Simulation summary

* FeCo2Sn in P4/mmm: r²SCAN atomic volume 13.4 A^3/atom
* Nb2NiAl3 in R-3m: TM atomic volume 14.7 A^3/atom
* WPt4 intermetallic in I4/m, (110)-plane biaxial strain: +2.4%: PET-OMAD-S (machine-learned potential) atomic volume 15.3 A^3/atom
* CaLa2IrO6 (calcium lanthanum iridium oxide) in R-3: r²SCAN atomic volume 13.7 A^3/atom
* Ca2Pt2In intermetallic in C2/c, (100)-plane biaxial strain: +1%: SevenNet-0 (machine-learned potential) atomic volume 23.6 A^3/atom
* TiCo intermetallic in Pnma: GGA-PBEsol atomic volume 12.8 A^3/atom
* Rb2CdGeSe4 in I-4, I-4-type order, 33% pairs of dissimilar atoms: r²SCAN atomic volume 33.7 A^3/atom
* Mg2In2S3Te2 in P-3m1: r2SCAN+D3(BJ) atomic volume 26.0 A^3/atom
* C14H4S12 in P-1, at 2 GPa: rVV10 atomic volume 13.8 A^3/atom; vs experimental value: C14H4S12 (P-1) at ambient pressure: volume = 15.67 Å³/atom (292 K, diffraction)
* sulfur in C2/c: rev-vdW-DF2 atomic volume 25.0 A^3/atom; vs experimental value: S (Fddd): volume = 25.78 Å³/atom (diffraction)
* Ni7GaAs2 (nickel gallium arsenide) in I4/mmm, (001)-plane biaxial strain: -1%: r²SCAN atomic volume 12.2 A^3/atom
* CoPd5 intermetallic in R32, (0001)-plane biaxial strain: -1%: r²SCAN atomic volume 14.4 A^3/atom
* PdTl6 in P4/mmm: HSE atomic volume 28.0 A^3/atom
* Cs4F3Br in Pmmm: r²SCAN atomic volume 33.3 A^3/atom
* post-perovskite magnesium metagermanate, at 2 GPa: GGA-PBEsol atomic volume 9.1 A^3/atom; vs experimental value: MgGeO3 (C2/c) at ambient pressure: volume = 10.88 Å³/atom (293 K, diffraction)
* magnesium orthotitanate in Imma: r²SCAN atomic volume 10.7 A^3/atom
* NbMoCo intermetallic in Cm: r²SCAN atomic volume 14.7 A^3/atom
* Cs2TlBiCl6 (cesium thallium bismuth chloride) in Fm-3m: vdW-DF2 atomic volume 38.0 A^3/atom
* Pd4Ni intermetallic in I4/mmm: GGA-PBEsol atomic volume 13.8 A^3/atom
* AgZn2AlSe4 (silver zinc aluminum selenide) in Pm: GGA-PBEsol atomic volume 23.4 A^3/atom
* CdBe3S3Se in Pmm2: PET-OMat-S (machine-learned potential) atomic volume 17.7 A^3/atom
* FeCo3 intermetallic in Pmmn, at 2.5 GPa: SevenNet-l3i5 (machine-learned potential) atomic volume 10.4 A^3/atom
* NaHg2GaS4 (sodium mercury gallium sulfide) in P1: GGA-PBEsol atomic volume 24.2 A^3/atom
* LuAu2 intermetallic in P6/mmm: GGA-PBEsol atomic volume 19.9 A^3/atom
* Au6Al intermetallic in R-3: SevenNet-l3i5 (machine-learned potential) atomic volume 17.9 A^3/atom
* TiInBr6 (titanium indium bromide) in R-3: optB88-vdW atomic volume 28.7 A^3/atom
* Sc2HfZr3Zn6 intermetallic in I4mm, (001)-plane biaxial strain: -1%: r²SCAN atomic volume 18.1 A^3/atom
* In4Ga3AlAs8 (indium gallium aluminum arsenide) in P-4m2: GGA-PBEsol atomic volume 25.4 A^3/atom
* MgCd3Se3Te in Amm2: BLYP atomic volume 32.4 A^3/atom
* SnSi4C in P3m1: r2SCAN+rVV10 atomic volume 18.1 A^3/atom
* BaSrCo4P8 (barium strontium cobalt phosphide) in P4/mmm, at 12 GPa: SOGGA atomic volume 15.0 A^3/atom
* cubic calcium metasilicate perovskite in Pm-3m, at 3 GPa: AM05 atomic volume 9.1 A^3/atom; vs experimental value: CaSiO3 (P-1) at ambient pressure: volume = 13.26 Å³/atom (diffraction)